Calculated properties

As measured, ZnTiO3 (R-3) has a band gap of 3.1 eV. At the DFT (LDA) level, zinc metatitanate (R-3c, no. 167) shows a calculated E_g (direct) of 2.364 eV.
At the DFT (r2SCAN) level, WGeO4 (Pnna) (-0.5% biaxial strain in the (010) plane) shows an energy relative to the unstrained structure of 0.563 meV atom⁻¹ and an average in-plane stress (tensile positive) of -1.002 GPa.
In experiments on LiFePO4 (Pnma), the volume is 10.41 Å³/atom (diffraction). At the DFT (PBE) level, lithium iron phosphate (R-3, no. 148) (remark: not the ground state) shows a volume of 11.8 Å³ per atom.
According to DFT (PBE), CoNiO2 (R-3m, no. 166) (at the lattice parameters of PtCoO2) has a calculated band gap of 0.00 eV.
According to DFT (PBEsol), ScInAlN3 (Imm2) (+2.4% uniaxial strain along [001]) has an electron effective mass m* of 0.52 m_0.
At the DFT (PBEsol) level, HfNiGe (F-43m) shows a bulk modulus B_0 of 159 GPa.
As measured, unstrained AuLiS (Fddd) has a volume of 18.69 Å³/atom (153 K, diffraction). At the DFT (LDA) level, AuLiS (Fddd, no. 70) (+3% isotropic strain within the (100) plane) shows a volume of 18.0 Å³ per atom.
According to DFT (r2SCAN), ordered Mg0.25Zn0.75Se0.5Te0.5 (Pm, no. 6) has an average distance from the Mg site to its 4 nearest neighbors of 2.699 Å.
At the DFT (PBE) level, calcite-type magnesium carbonate shows a hole effective mass m_h* harmonically averaged over directions of 3.299 m_0.
At the MACE-MPA-0+D3(BJ) (machine-learned potential) level, NbCuO3 (R3c, no. 161) shows a relative energy vs. the R-3c polymorph of -0.45 meV atom⁻¹.
At the PET-MAD-S 1.6 (machine-learned potential) level, VTiGeSi3 (C2, no. 5) ([001] axis strained uniaxially by -0.8%) shows a volume of 13.5 Å³ per atom.
At the MACE-MPA-0 (machine-learned potential) level, HfNb2TiC4 (C2/m) (-0.5% biaxial strain in the (100) plane) shows a volume of 11.3 Å³ per atom.
At the HSE06@PBE level, ordered Cs0.5K0.5Cl (R-3m, no. 166) (at 6 GPa) shows a calculated E_g (direct) of 6.614 eV.
At the DFT (PBE) level, Fe2Au3C (P4332) shows a lattice constant a of 7.020 Å.
Experimentally, unstrained GaN (P63mc) has a volume of 11.52 Å³/atom (diffraction). According to PET-MAD-S 1.6+D3(BJ) (machine-learned potential), hexagonal gallium nitride (+1% isotropic strain within the (0001) plane) has a volume of 11.4 Å³ per atom.
According to DFT (PBE), WMoCo6 (P-6m2) (-2% uniaxial strain along [11-20]) has a total magnetic moment per atom of 0.23 Bohr magnetons per atom.
At the rVV10 level, ScGe2GaTe5 (P3m1, no. 156) shows a lattice constant a of 4.177 Å, a unit cell dimension c of 17.57 Å, a density of 5.617 g/cm3, an average nearest-neighbor distance ⟨d_NN⟩ of 2.869 Å, a minimum first-shell distance around Sc of 2.918 Å and a first-shell Sc bond distance (max.) of 2.983 Å.
At the rSCAN level, Sn2Al2MnRe (P-4m2, no. 115) shows a total magnetic moment per atom of 0.48 Bohr magnetons per atom.
Experiment gives SnS (Fm-3m) a volume of 24.39 Å³/atom (diffraction). According to DFT (r2SCAN), rock salt tin monosulfide (Fm-3m, no. 225) has a volume of 24.5 Å³ per atom.
When unstrained SrRuO3 (orthorhombic distorted perovskite (GdFeO3 type), Pnma) is measured, the saturation moment per atom is 0.28 μB (high-field magnetization). At the DFT (PBEsol) level, SRO (I4/mcm, no. 140) (-1% isotropic strain within the (001) plane) shows a total magnetic moment per atom of 0.32 Bohr magnetons per atom.
According to DFT (PBEsol), Ni4Cd3Si3 (Pm) has a b lattice parameter of 3.885 Å, a unit cell dimension c of 6.817 Å, a density of 7.525 g/cm3, an average nearest-neighbor distance ⟨d_NN⟩ of 2.395 Å and an interaxial angle β in the conventional cell of 90.21 deg.
At the SevenNet-l3i5 (machine-learned potential) level, WVCN (P3m1, no. 156) shows a volume of 9.7 Å³ per atom.
According to DFT (PBE), ordered Ga1.5Al0.5O3 (Cm, no. 8) ([001] axis strained uniaxially by -1.5%) (remark: doubtful) has a hole effective mass m_h* harmonically averaged over directions of 4.252 m_0.
Experiment gives GaTe (C2/m) a formation enthalpy of -78 kJ/mol (298 K, calorimetry). According to PET-MAD-S 1.6 (machine-learned potential), gallium telluride (F-43m, no. 216) (remark: doubtful: it includes the strain energy of another functional's geometry) has a formation enthalpy of -0.08 eV atom⁻¹.
According to hybrid DFT (HSE06), a sheet of cadmium bromide (both in-plane lattice constants changed by -0.75%) has a calculated band gap of 4.23 eV.
According to DFT (LDA), RhMgAs2 (R3m, no. 160) has a density of states N(E) averaged over approximately E_F ± 0.2 eV of 0.542 states/eV per atom and a Fermi-surface average of v_F of 5.156 10⁵ m/s.
According to DFT (PBEsol), Ge2S3Te (R-3m) has a volume of 21.2 Å³ per atom.
At the DFT (PBEsol) level, ordered Ta0.5Nb0.5Al3 (Cmmm, no. 65) (-1.5% isotropic strain within the (010) plane) shows a softest optical mode frequency at q = 0 (negative if unstable) of 148.5 cm^-1.
According to rev-vdW-DF2, ordered Hg0.5Zn0.5Te (P3m1, no. 156) has a formation enthalpy of -0.22 eV atom⁻¹.
According to rev-vdW-DF2, GaBNSb (P3m1) has a volume of 16.5 Å³ per atom.
According to DFT (LDA), ordered AlP0.5As0.5 (P3m1, no. 156) (+3% axial strain along [0001] at fixed cross-section) has an average nearest-neighbor distance ⟨d_NN⟩ of 2.410 Å, a minimum first-shell distance around P of 2.395 Å and a first-shell P bond distance (max.) of 2.399 Å.
At the AM05 level, Tl6AsSbO6 (Cm, no. 8) shows a calculated band gap of 1.26 eV.